Computed values

| Crystal | Space group | measured | Functional | Result |
|---|---|---|---|---|
| 2H-CdI2 | P-3m1 | band gap = 3.48 eV (an indirect gap, at 77 K, by optical absorption, on a single crystal) | HSE06 | theoretical band gap Eg 3.28 eV |
| InTeBr | P2₁/c, monoclinic | - | r2SCAN+rVV10 | minimum optical phonon frequency at q = 0 29 1/cm; max. Gamma-point phonon frequency (incl. LO/TO splitting) 224 1/cm |
| La2CCl | R-3m | - | linear response in PBEsol | electron-phonon coupling constant 0.39 |
| NaPbSeBr | P4/nmm | - | optB86b-vdW | total magnetic moment per atom 0.00 Bohr magnetons per atom |
| HgPb₂S₂I₂ | C2/m, monoclinic | - | r2SCAN+rVV10 | static εr 25.7 |
| Li3RhAl2 | P3m1 | - | r2SCAN | total magnetic moment per atom 0.00 Bohr magnetons per atom |
| MoLiO₂ | P1̄, triclinic | - | r2SCAN | total magnetic moment per atom 0.00 Bohr magnetons per atom |
| Al₂SeS₄ | I4/m, tetragonal | - | r2SCAN+rVV10 | total magnetic moment per atom 0.00 Bohr magnetons per atom |